Cr3SiP (P-42_1m, No. 113) by PBEsol → density 5.443 g/cm^3, ⟨d_NN⟩ 2.253 Å, cell length a 5.333 Å, c 4.614 Å, average distance from the Si site to its 14 nearest neighbors 2.815 Å
Si2CGe (Cm, No. 8), +2.4% [010]/[001] shear strain by LDA → D(E) averaged from about 0.2 eV below to about 0.2 eV above E_F 0.130 states/eV per atom
Li3Pb (Fm-3m) by r²SCAN → D(E) averaged from about 0.2 eV below to about 0.2 eV above E_F 0.314 states/eV per atom, average Fermi velocity 8.612 10⁵ m/s
HfTi3O8 (P2), +2% uniaxial strain along [001], other dimensions held by MACE-MPA-0 (machine-learned potential) → energy difference ΔE with respect to the unstrained lattice 4.458 meV per atom, uniaxial normal stress (compression negative) 6.422 GPa
platinum palladium nickel silicide Pt2PdNiSi4 (Pm, No. 6), (010) biaxial strain, ε = -1% by PET-OMat-S (machine-learned potential) → energy difference ΔE with respect to the unstrained lattice 1.535 meV per atom, average in-plane stress (tensile positive) -1.714 GPa
cobalt nickel silicide CoNiSi4 (P4/mmm, No. 123), (001) biaxial strain, ε = +2% by GFN1-xTB (tight binding) → V/N 14.4 Å³/atom
In2SbBi (P4mm, No. 99), (001) biaxial strain, ε = +0.75% by PBE+D3(BJ) → ε_⊥ (normal to the (001) plane) -1.160 %
intermetallic CoRu (Pm-3m, No. 221), lattice fixed to that of CoFe by PBE → maximum local spin moment 1.224 μ_B
SrPdZnGe2 (I-4m2), +3% uniaxial strain along [100] by PBEsol → D(E) averaged from about 0.2 eV below to about 0.2 eV above E_F 0.329 states/eV per atom, energy difference ΔE with respect to the unstrained lattice 6.538 meV per atom, uniaxial normal stress (compression negative) 3.416 GPa
CaVAsO6 (Cm) by HSE06 → calculated direct band gap 3.925 eV
Cs3RbCl4 (Cmmm), +2% uniaxial strain along [010] by PET-OMat-S (machine-learned potential) → energy difference ΔE with respect to the unstrained lattice 1.403 meV per atom, uniaxial normal stress (compression negative) 0.624 GPa
cubic PbTiO3 by PBEsol → VRH Poisson's ratio 0.279, isotropic aggregate V_P 6.225 km/s, polycrystalline shear wave velocity 3.445 km/s, θ_D from the mean sound velocity 498.5 K [experiment: PbTiO3 (phase not stated): Poisson's ratio = 0.2 (approximate, ceramic with PbTiO3 main phase); PbTiO3 (P4mm): Debye temperature = 337 K (polycrystal, calorimetric, specific heat)]